DFT results

Crystal; Space group; System; observed; Theory; Remark; Result
cubic Al1 Cs1 O2; #227; -; -; DFT-LDA; -; relative permittivity ε_r (electronic contribution, averaged over directions) 3.310
trigonal Al1 N3 Sc1 Y1; #156; -; -; DFT-LDA; -; relative permittivity ε_r (electronic contribution, averaged over directions) 9.655
corundum-type In2O3; -; biaxially strained by +1.2% in the (0001) plane; "unstrained In2O3 (Ia-3): refractive index 1.95 (at 1250 nm); unstrained In2O3 (bixbyite, Ia-3): electronic permittivity 4.6"; DFT (PBE); doubtful; "relative permittivity ε_r (electronic contribution, averaged over directions) 5.524; long-wavelength index of refraction (isotropic average) 2.350"
trigonal Cl1 P1 Zr1; #156; -; -; DFT-LDA; -; "relative permittivity ε_r (electronic contribution, averaged over directions) 10.38; long-wavelength index of refraction (isotropic average) 3.221; softest optical mode frequency at q = 0 (negative if unstable) 143.7 cm^-1"
hexagonal S2 Sc1 Tl1; #194; -; -; r2SCAN meta-GGA; -; "relative permittivity ε_r (electronic contribution, averaged over directions) 8.230; long-wavelength index of refraction (isotropic average) 2.869"
hexagonal Br2 I1 Tl3; #187; -; -; DFT (PBE); -; "relative permittivity ε_r (electronic contribution, averaged over directions) 5.426; long-wavelength index of refraction (isotropic average) 2.329"
rock salt NaF; #225; +2% (111) biaxial strain, out-of-plane dimension fixed; unstrained NaF (Fm-3m): electronic permittivity 1.74, refractive index 1.327 (298 K); DFT (PBEsol); -; "relative permittivity ε_r (electronic contribution, averaged over directions) 1.875; long-wavelength index of refraction (isotropic average) 1.369; double refraction (n_e − n_o) -0.004"
cubic perovskite SrTiO3; -; biaxially strained by +0.8% in the (001) plane; unstrained SrTiO3 (cubic perovskite, Pm-3m): electronic permittivity 5.1 (single crystal, ellipsometry); DFT-LDA; -; relative permittivity ε_r (electronic contribution, averaged over directions) 6.409
niningerite (MgS); -; -; electronic permittivity 5.11 (rock-salt), refractive index 2.271 (B1, at 589 nm); PBE+D3(BJ); -; "relative permittivity ε_r (electronic contribution, averaged over directions) 5.425; long-wavelength index of refraction (isotropic average) 2.329; double refraction (n_e − n_o) 0.000"
cubic ZnTe; -; biaxially strained by +1% in the (110) plane; unstrained ZnTe (F-43m): electronic permittivity 7.3 (optical dielectric constant); DFT (PBEsol); doubtful; relative permittivity ε_r (electronic contribution, averaged over directions) 9.123
wurtzite GaN; #186; -; electronic permittivity 5.47 (from refractive index squared), refractive index 2.33 (hexagonal, at 1240 nm, at 1 eV); PBE+D3; -; "relative permittivity ε_r (electronic contribution, averaged over directions) 6.030; long-wavelength index of refraction (isotropic average) 2.455"
cubic Al1 N1; #225; -; Al1 N1 (P63mc): electronic permittivity 4.6; PBE+D3(BJ); -; relative permittivity ε_r (electronic contribution, averaged over directions) 5.144
wurtzite AlSb; #186; biaxially strained by +0.5% in the (11-20) plane; unstrained AlSb (F-43m): electronic permittivity 10.24; DFT (PBEsol); doubtful; relative permittivity ε_r (electronic contribution, averaged over directions) 11.76
InY2AlN4; P3m1; -; -; PBE+D2; doubtful; relative permittivity ε_r (electronic contribution, averaged over directions) 6.784
zinc blende ZnSe; -; +1% [111] uniaxial strain; "unstrained ZnSe (F-43m): refractive index 2.66 (at 588 nm); unstrained ZnSe (cubic, F-43m): electronic permittivity 5.9"; DFT (PBEsol); doubtful; "relative permittivity ε_r (electronic contribution, averaged over directions) 7.456; long-wavelength index of refraction (isotropic average) 2.731"
tetragonal Cl2 Mg1 Na4 Te2; #139; -; -; DFT (PBE); -; relative permittivity ε_r (electronic contribution, averaged over directions) 4.578